Calculated properties

At the PET-OMat-S (machine-learned potential) level, rhombohedral Al3Ga4S12Sc [R3] shows a bulk modulus K of 86 GPa.
According to LDA, a two-dimensional (2D) nanosheet of rhombohedral SSeW [R3m] (number of layers: 2) has a cleaving energy of 0.23 J m-2.
According to PET-OMat-S+D3(BJ) (machine-learned potential), a sheet of CaH2O2 [P-3m1] (3 layers) has a cleaving energy of 0.61 J m-2.
At the PBE level, a sheet of WMoTe4 [Pmn21] (4 layers) shows a WF of 4.30 eV.
According to PW91, the (11-20) rhombohedral PbSSnTe surface [R3m] (8.8 Å slab) has an ionization potential (IP) of 4.62 eV.
According to PBEsol, trigonal AsGa2P [P3m1] has an atomic volume of 21.3 Å³/atom.
Experimentally, InN (P63mc) has a Debye temperature of 660 K (calorimetric, fit over narrow temperature range, heat capacity Debye fit). At the r2SCAN level, B1 InN shows a polycrystalline longitudinal elastic wave velocity v_l of 6.265 km s⁻¹, a polycrystalline shear wave velocity of 3.601 km s⁻¹ and a Debye temperature Θ_D from the average sound velocity of 511.6 K.
At the SevenNet-l3i5+D3(BJ) (machine-learned potential) level, K3B2Ta3O12 [P-62m] shows a formation energy per atom of -2.69 eV per atom.
According to PBEsol, the (001) cubic MnSe surface [Fm-3m] (5.2 Å slab) (remark: not the ground state) has a ⟨d_NN⟩ of 2.602 Å, a distance between the top and bottom atomic planes of the slab of 3.034 Å and a smallest interatomic separation of 2.602 Å.
According to PBEsol, N incorporated on the O sublattice (NO) (site 1 of 3) in orthorhombic O5Ta2 [Cmmm] (10% N-doped) has a unit-cell parameter a of 3.839 Å, a b-axis lattice constant of 13.03 Å, a unit-cell parameter c of 3.866 Å, an average distance from the dopant site to its 2 nearest neighbors of 1.995 Å and a change in average atomic volume of -0.360 %.
According to optB88-vdW, a two-dimensional (2D) nanosheet of PbS has a hole conductivity effective mass (directional harmonic mean) of 0.197 mₑ.
When Si2Ta (P6222) is measured, the band gap is 0 eV (a metal, no gap). At the WC level, C40 Si2Ta shows a computed band gap of 0.00 eV.